{"compound": "bismuthinite (bismuth trisulfide)", "expt.": "formation enthalpy -143.1 kJ/mol (bismuthinite)", "method": "rev-vdW-DF2", "E_f [eV atom⁻¹]": -0.4}
{"compound": "Sr₂Cu(BO₃)₂", "space_group": "P2₁/c", "expt.": "volume 12.26 Å³/atom (diffraction)", "method": "r2SCAN+U", "atomic volume [Å³/atom]": 12}